First-principles data

| Crystal | Symmetry | Case | Theory | Theoretical VBM–CBM gap [eV] | experiment |
|---|---|---|---|---|---|
| B2 NiAl | Pm-3m | - | revPBE+SOC | 0.00 | band gap 0 eV (CsCl structure, metallic, no gap) |
| half-Heusler LiMgP | F4̄3m | - | B3LYP | 2.87 | band gap 2.43 eV (optical) |
| cubic strontium difluoride | Fm3̄m | +1.5% biaxial strain in the (110) plane | HSE06@PBE | 8.99 | - |
| Ca₂N₂Zn | I4/mmm | +1.6% biaxial strain in the (001) plane, other dimensions held | GLLB-SC | 2.39 | unstrained Ca2N2Zn (crystalline Ca2N2Zn, I4/mmm): band gap 1.6 eV (powder) |
| antifluorite disodium selenide | Fm3̄m | +3% biaxial strain in the (001) plane, other dimensions held | HSE06@PBE | 2.71 | - |
| GaN₂Y | P4̄m2 | - | PW91 | 0.48 | - |
| rock-salt sodium bromide | - | at 2 GPa | HSE06@PBE | 5.61 | NaBr (rock-salt, Fm-3m) at ambient pressure: band gap 7.5 eV (approximate) |
| BN (boron nitride) | F4̄3m | +3% uniaxial strain along [110], other dimensions held | PBEsol+D3(BJ) | 3.99 | unstrained BN (zincblende, F-43m): band gap 6.4 eV (300 K) |